Simulation summary

Formula  Space group  System  Method  Remark  Result  experimental value
vanadium tungsten carbide VWC  #31  +1.6% uniaxial strain along [100]  DFT (PBE)  -  first-shell V bond distance (max.) 2.050 Å; strain averaged over the two transverse directions -0.426 %  -
baddeleyite (ZrO2)  -  -  DFT (LDA)  -  formation enthalpy -3.90 eV per atom  formation enthalpy = -1097.5 kJ/mol (baddeleyite, 298 K)
Ti-Mo-Ru compound TiMo3Ru4  #65  -  BLYP  doubtful: it includes the strain energy of another functional's geometry  formation enthalpy -0.16 eV per atom  -
ZrGe2SiO8  Imm2  -  DFT (r2SCAN)  -  V/N 9.8 Å³ per atom  -
L10 FePt  P4/mmm  -1% biaxial strain in the (001) plane  DFT (PBE)  -  total magnetic moment per atom 1.63 μ_B/atom  unstrained FePt (P4/mmm): net moment = 1.7 μB/atom
CuCo6  Cmcm  -  DFT (PBEsol)  -  density of states within about 0.4 eV of the Fermi energy 1.078 states/eV per atom; spin polarization near the Fermi level -66.99 %; highest spin moment of any atom 1.647 Bohr magnetons  -
fluorite-type CoSi2  #225  -  DFT (LDA)  -  V/N 12.3 Å³ per atom  volume = 12.87 Å³/atom (diffraction)
Ca-Cd-La compound CaCd4La  #216  on the lattice of BaCd4La  AM05  -  density of states within about 0.2 eV of the Fermi energy 0.538 states/eV per atom  -